monoclinic Al5 Co1 Cu1 Ir1 Pt2 (space group Pm) / PBEsol / density of states within about 0.2 eV of the Fermi level: 0.333 states/eV per atom / spin polarisation near the Fermi level: -3.48 % / largest spin moment on one atom: 0.409 μB
K2Te (space group Fm-3m) / LDA (remark: doubtful) / hole mass (harmonic mean over directions): 7.635 m_e
monoclinic Co1 Mn2 Ni1 (space group P2/m) / PBE / density of states within about 0.2 eV of the Fermi level: 1.589 states/eV per atom / mean Fermi velocity: 2.558 10⁵ m/s
cubic F1 Hf1 N1 (space group F$\bar{4}$3m) / PBE / calculated band gap: 4.02 eV
CsCl-type ruthenium monosilicide (space group Pm$\bar{3}$m), -1.5% uniaxial strain along [001] / RPBE / lowest optical phonon at the zone centre (negative if imaginary): 223.7 cm⁻¹
cubic lithium hydride (space group Fm$\bar{3}$m), -1% biaxial strain in the (111) plane / HSE06@PBE / calculated smallest direct gap: 3.958 eV
Hf1 Se6 Sn1 Zr1, two-dimensional structure, on the lattice of HfZrTiSe6 / PBE / electron affinity: 5.45 eV
MgZnSiGeO6 (space group R3), +3% biaxial strain in the (0001) plane / r2SCAN / mean electron effective mass: 0.32 electron masses
tetragonal Pb3 S1 Sn1 Te3 (space group P4/mmm), +1% biaxial strain in the (001) plane / PBEsol / volume: 31.6 Å³ per atom
Y3TiO6 (space group P-62m), +0.75% biaxial strain in the (0001) plane / PBEsol / volume: 16.9 Å³ per atom
ZrGeSi2O8 (space group P2/m), +1% biaxial strain in the (100) plane / PBE / hole mass (harmonic mean over directions): 1.702 m_e / energy relative to the unstrained cell: 2.320 meV/atom / mean in-plane stress, positive in tension: 3.899 GPa
RhCo11 (space group Pmm2) / PBEsol / net magnetic moment: 1.50 μB per atom
monoclinic lithium zirconate (space group C2/c) / RPBE (remark: doubtful) / hole mass (harmonic mean over directions): 1.529 m_e
orthorhombic B2 Fe1 Ni1 (space group Pmc2$_1$) / PBE / volume: 7.9 Å³ per atom
Na3LiCl3I (space group R3m), +1% biaxial strain in the (0001) plane / SevenNet-l3i5+D3(BJ) (machine-learned potential) / energy relative to the unstrained cell: 0.649 meV/atom / mean in-plane stress, positive in tension: 0.446 GPa
monoclinic In1 N3 Sc1 Y1 (space group Cm), +1.5% shear strain between [001] and [010] / PBEsol / hole mass (harmonic mean over directions): 0.464 m_e / energy relative to the unstrained cell: 1.042 meV/atom / shear stress: 1.745 GPa
cubic Li3 Na1 S2 (space group Fd$\bar{3}$m) / LDA / volume: 15.9 Å³ per atom
tetragonal Mg1 O5 Zn4 (space group I$\bar{4}$m2), -3% biaxial strain in the (100) plane / LDA / hole mass (harmonic mean over directions): 0.572 m_e
monoclinic Ge5 Si11 (space group Pm) / PBE+rVV10L / hole mass (harmonic mean over directions): 0.168 m_e
tetragonal Al5 Co2 Cu2 Ni1 (space group P4mm), +1.5% biaxial strain in the (001) plane / SevenNet-l3i5 (machine-learned potential) / energy relative to the unstrained cell: 1.508 meV/atom / mean in-plane stress, positive in tension: 1.229 GPa
tetragonal O6 Pb1 Sr1 Ti2 (space group P4mm) / r2SCAN (remark: without LO-TO splitting) / highest zone-center phonon frequency: 789 cm⁻¹
gallium arsenide, at 4 GPa / PBE (remark: without LO-TO splitting) / highest zone-center phonon frequency: 270 cm⁻¹ [expt.: GaAs (F-43m) at ambient pressure: highest zone-centre phonon 267.5 cm⁻¹ (zone-centre TO phonon)]
hexagonal S1 Se1 W1 (space group P$\bar{6}$m2), +1.6% biaxial strain in the (0001) plane / r2SCAN+D3(BJ) / volume: 19.7 Å³ per atom
rhombohedral As1 Ga1 In1 Sb1 (space group R3m), -2% biaxial strain in the (0001) plane / LDA / strain normal to the (0001) plane: 1.305 %
trigonal In2 P1 Sb1 (space group P3m1) / r2SCAN+D3(BJ) (remark: doubtful: it includes the strain energy of another functional's geometry) / formation energy: -0.23 eV per atom
monoclinic Al2 Bi1 Ga1 O6 (space group Pm) / r2SCAN / calculated smallest direct gap: 3.092 eV
monoclinic N6 Nb1 Ta5 (space group Cm), -3% uniaxial strain along [010] / PW91 / calculated band gap: 0.00 eV
trigonal Fe1 Te6 Zn5 (space group P3m1) / PBE / density: 5.419 g/cm³ / mean distance to the nearest neighbour: 2.661 Å / lattice constant a: 4.346 Å / lattice constant c: 21.51 Å / mean distance from the Fe site to its 4 nearest neighbours: 2.643 Å
orthorhombic Au1 K1 Li2 O2 (space group Ama2) / PBE / volume: 16.0 Å³ per atom
AlSe (space group C2/m) / r2SCAN+D3(BJ) (remark: doubtful) / volume: 26.2 Å³ per atom
tetragonal O6 Ru1 Sr2 Ti1 (space group I4/m) / PBE / spin polarisation near the Fermi level: -79.63 %
cubic Fe2 O4 Zr1 (space group Fd$\bar{3}$m), on the lattice of Fe2TiO4 / PBE / mean distance to the nearest neighbour: 1.980 Å / mean distance from the Zr site to its 4 nearest neighbours: 1.941 Å